DFT results

| Crystal | Symmetry | System | experiment | Theory | Volume [Å³/atom] |
|---|---|---|---|---|---|
| alpha-cristobalite GeO2 | P41212 | +1.6% biaxial strain in the (100) plane | unstrained GeO2 (P42/mnm): volume = 9.20 Å³/atom (diffraction) | MACE-MPA-0+D3(BJ) (machine-learned potential) | 15 |